Compound & Space group & System & Theory & Result & measured \\
\hline
KSi3As3 & Pbam, no. 55 & - & r2SCAN meta-GGA & calculated Kane parameter Ep for the transition across the lowest direct bandgap 0.02 eV & - \\
FeSi-type RhSi & - & - & r2SCAN meta-GGA & cell volume per atom 12.8 Å3/atom & RhSi (P21/c): volume 13.04 Å³/atom (diffraction) \\
Zr2Te3 & R-3, no. 148 & - & linear response in PBEsol & total EPC strength 0.47 & - \\
infinite-layer CaCuO2 & - & - & Meep, on r2SCAN with the gap of HSE06 & ER of the wire-grid polarizer (WGP) at 248 nm 9.8 dB; wire-grid transmission for the passed polarisation at 248 nm 56 % & - \\
TiAsTe & Immm & - & r2SCAN+rVV10 & ħω_p (minimum over directions) 1.22 eV; max. eigenvalue of the ωp tensor 1.90 eV; a-axis plasma frequency 1.90 eV; Drude plasma frequency for E ∥ b 1.22 eV; plasma frequency for light polarized along c 1.52 eV; root-mean-square band velocity at EF 4.27 10⁵ m/s & - \\
(31-1)-oriented MgHf3N4 surface & C2/m, no. 12 & - & r2SCAN meta-GGA & work function Φ 1.90 eV & - \\
scheelite-type SrMoO4 & - & - & Meep, on r2SCAN with the gap of HSE06 & ER of the wire-grid polarizer (WGP) at 248 nm 0.2 dB; wire-grid transmission for the passed polarisation at 248 nm 100 % & - \\
ZnInAlO4 & Cmcm, no. 63 & - & HSE06 hybrid DFT & calculated energy gap 3.33 eV & - \\
high-pressure clinoenstatite (MgSiO3) & - & temperature: 300 & HSE06 hybrid DFT & c-axis κl at T = 300 K obtained by solving the BTE at the HSE06 level 13.33 W m-1 K-1 & MgSiO3 (enstatite, Pbca): thermal conductivity 4.34 W/(m K) (293 K) \\
Al2GeTe & I-42d, no. 122 & - & DD-RSH-CAM with spin-orbit coupling & calculated energy gap 1.52 eV & - \\
GaAs & - & - & PBEsol, with the gap widened to HSE06's & electronic part of the relative permittivity after widening the bandgap to that of HSE06 11.3; static relative permittivity εr with the bandgap opened to match HSE06 13.3 & - \\
(001)-oriented La3Pd2Sn3 surface & Cmcm, no. 63 & - & r2SCAN meta-GGA & E_surf 0.77 J/m^2 & - \\